- stishovite (SiO2) [P42/mnm, no. 136], silver atom occupying a silicon lattice site, 1 in 8: DFT-PBEsol lattice parameter along the a axis 4.261 Å, lattice constant c 2.748 Å, mean dopant–neighbour distance over the 6 closest atoms 1.986 Å, volume change per atom 5.703 %
- MgZnO2 [P3m1, no. 156], silver atom occupying a zinc lattice site, 1 in 9: vdW-DF-cx calculated largest eigenvalue gap in the neighborhood of the Fermi level 1.307 eV, calculated occupied-unoccupied gap 0.000 eV; vs expt.: MgZnO2 (alloy, P63mc): band gap = 4.5 eV (film)